Task: estimate the HSE06 result for Ca5P8 in C2/m.
Answer: volume per atom 22.5 Å3/atom

Task: estimate the HSE06 result for Ru2RhAgAl6 in Amm2.
Answer: volume per atom 14.0 Å3/atom

Task: estimate the PBEsol result for ordered Cd0.75Zn0.25S0.75Te0.25 in P3m1 (+1% uniaxial strain along [11-20]).
Answer: volume per atom 25.6 Å3/atom

Task: estimate the vdW-DF2 result for U2Cs2O7 in C2/m (+0.75% biaxial strain in the (001) plane).
Answer: volume per atom 21.4 Å3/atom

Task: estimate the PBEsol result for AlIn2Mn5 in I4/mmm.
Answer: volume per atom 13.8 Å3/atom

Q: What does HSE06 give for MgB4 in Pnma (-1.2% biaxial strain in the (100) plane)?
A: The volume per atom is 8.7 Å3/atom.
Experimentally, unstrained MgB4 (Pnma) has a volume of 9.04 Å³/atom (diffraction).

Task: estimate the r2SCAN result for Cu2NiTaTi in P4/nmm (-1.2% biaxial strain in the (110) plane).
Answer: volume per atom 13.4 Å3/atom

Task: estimate the r2SCAN result for MoMnIrGe in F-43m (-1% uniaxial strain along [001]) (remark: doubtful).
Answer: volume per atom 14.0 Å3/atom

Q: What does PBEsol give for Mg2Ti4CN in P-3m1 (-2% uniaxial strain along [0001])?
A: The volume per atom is 14.5 Å3/atom.

Q: What does BLYP give for lacunar spinel GaTi4S8?
A: The volume per atom is 20.8 Å3/atom.

Q: What does PBEsol give for AlScYN3 in Imm2?
A: The volume per atom is 11.4 Å3/atom.

Task: estimate the LDA result for WRh2Al in P4/mmm (-1% biaxial strain in the (100) plane).
Answer: volume per atom 13.4 Å3/atom

Task: estimate the SevenNet-l3i5 (machine-learned potential) result for Cr4Ta5 in I4/mmm.
Answer: volume per atom 15.4 Å3/atom

Q: What does r2SCAN give for Ni5Ir4 in I4/mmm?
A: The volume per atom is 12.7 Å3/atom.

Q: What does r2SCAN give for CrTa2Ba3O9 in P-3m1 (+1% uniaxial strain along [0001])?
A: The volume per atom is 13.4 Å3/atom.

Task: estimate the BEEF-vdW result for V5Ge in Cmmm.
Answer: volume per atom 13.5 Å3/atom

Task: estimate the PBEsol result for PtIrRh6 in P4/mmm.
Answer: volume per atom 13.7 Å3/atom

Task: estimate the r2SCAN+rVV10 result for CdGeI4 in C2/m (at 8 GPa).
Answer: volume per atom 28.9 Å3/atom

Q: What does PBEsol give for WTa3B3 in R3m?
A: The volume per atom is 12.7 Å3/atom.

Task: estimate the MACE-MPA-0 (machine-learned potential) result for Na2IrF6 in P-31m (+1% biaxial strain in the (0001) plane).
Answer: volume per atom 14.4 Å3/atom

Task: estimate the PBEsol result for ordered Cd0.75Zn0.25Te in R3m.
Answer: volume per atom 32.7 Å3/atom

Task: estimate the r2SCAN+SOC result for WAl5 in R32 (-1% biaxial strain in the (10-10) plane).
Answer: volume per atom 14.9 Å3/atom

Task: estimate the rev-vdW-DF2 result for MoV2Se4Te2 in P-6m2.
Answer: volume per atom 22.3 Å3/atom

Task: estimate the MACE-MPA-0 (machine-learned potential) result for Al2Ni9Si in P4/mmm (at 4.5 GPa).
Answer: volume per atom 10.8 Å3/atom

Q: What does rVV10 give for AlCuPtRu in F-43m?
A: The volume per atom is 14.5 Å3/atom.

Task: estimate the PBEsol result for ordered NbPtS3Te0.5Se0.5 in Cm.
Answer: volume per atom 19.6 Å3/atom

Q: What does r2SCAN give for NbHf2LuO8 in I-4m2?
A: The volume per atom is 13.3 Å3/atom.

Q: What does PBEsol give for PdPtCo2 in P4/nmm?
A: The volume per atom is 12.8 Å3/atom.

Task: estimate the PET-MAD-S 1.6 (machine-learned potential) result for Ti8Al4CN3 in P-3m1.
Answer: volume per atom 13.4 Å3/atom

Q: What does HSE06 give for PbPd2Sc2 in P4/mbm (-1.5% biaxial strain in the (110) plane)?
A: The volume per atom is 19.2 Å3/atom.

Q: What does rev-vdW-DF2 give for Pt2ZrVS8 in P3m1 (at 1 GPa)?
A: The volume per atom is 18.6 Å3/atom.

Task: estimate the r2SCAN-L result for SrAsH in R3m (-1.5% biaxial strain in the (0001) plane).
Answer: volume per atom 21.7 Å3/atom